First-principles data

crystal  symmetry  case  method  remark  result  experiment
Sc3Y2Al2N7  R3m, #160  -  HSE06 hybrid DFT  -  cell volume per atom 11.3 Å^3/atom  -
ordered P2Te0.25Se2.75  P1, #1  -  r²SCAN+D3(BJ)  -  electron effective mass m* 1.03 mₑ  -
LuAlH6  R-3m  at 4 GPa  HSE06 hybrid DFT  -  cell volume per atom 7.7 Å^3/atom  -
wurtzite InAs  -  uniaxial [0001] strain of +2%  PET-MAD-S 1.6 (machine-learned potential)  -  E_strained − E_unstrained 3.429 meV atom⁻¹; uniaxial stress (tension positive) 1.936 GPa  -
NbMoC2  P-6m2, #187  -  r2SCAN meta-GGA  -  DOS within ~0.4 eV of EF 0.499 states/eV per atom; ΔE relative to the P-62m configuration -11.47 meV atom⁻¹  -
ordered Mg0.25Zn0.75Co  P4/mmm, #123  -  rVV10  -  formation energy per atom 0.06 eV/atom  -
Co  Pm-3n, #223  -  DFT (PBEsol)  -  cell volume per atom 10.6 Å^3/atom  Co (Fm-3m): volume 11.13 Å³/atom (291 K, diffraction)
Sr2AgO2Cl  R-3m, #166  -  DFT (PBEsol)  -  formation energy per atom -2.13 eV/atom  -
Zr2NbSe3Te3  P3m1, #156  -  HSE06 hybrid DFT  -  DOS within ~0.2 eV of EF 0.348 states/eV per atom  -
C4H5N3O2  P1, #1  -  HSE06+D3(BJ)  -  calculated min. direct gap 3.512 eV  -
MgNi2  Pnma, #62  -  HSE12s  -  DOS within ~0.4 eV of EF 0.450 states/eV per atom  -
CaCu2S2  P-3m1, #164  -  SevenNet-0 (machine-learned potential)  -  formation energy per atom -0.94 eV/atom  -
Rb2MoWCl12  R-3m, #166  under biaxial strain of +1.5% in the (0001) plane  DFT (PBEsol)  -  net magnetization 0.12 Bohr magnetons per atom  -
CoNiAl4O8  F-43m, #216  -  r2SCAN meta-GGA  not the ground state  cell volume per atom 9.4 Å^3/atom  -
In2PSb  P3m1  -  r2SCAN meta-GGA  -  K0 52 GPa  -
Rh5NiAl6  Cmmm, #65  -  HSE06 hybrid DFT  -  cell volume per atom 12.9 Å^3/atom  -
NbS2H  R3m, #160  -  rVV10  -  electron effective mass m* 0.75 mₑ  -
RhC6N6H3  P-31m  -  PBEsol+DMFT  -  maximum long-time d-shell magnetic moment in the paramagnetic phase 0.033 Bohr magnetons; largest unscreened (instantaneous) d-shell local moment 1.214 Bohr magnetons  -
Hf2NbTe6  C2/m, #12  -  r²SCAN+D3(BJ)  -  formation energy per atom -0.78 eV/atom  -
Cs4CrGeBr12  R-3m, #166  uniaxial [0001] strain of -1.5%  N12  -  DOS within ~0.4 eV of EF 0.844 states/eV per atom; spin polarisation in the vicinity of the Fermi level 27.16 %; largest local spin magnetic moment μ_spin 2.258 Bohr magnetons  -
Nb2C  P-3m1  -  AM05  -  cell volume per atom 13.8 Å^3/atom  -
LuWN3  C2/m, #12  -  HSE06 hybrid DFT  -  cell volume per atom 13.9 Å^3/atom  -
Pd7PbSb2  Fmmm  -  AM05  -  DOS within ~0.2 eV of EF 0.328 states/eV per atom  -
Au3Ag4  I4/mmm  -  DFT (PBEsol)  -  formation energy per atom -0.01 eV/atom  -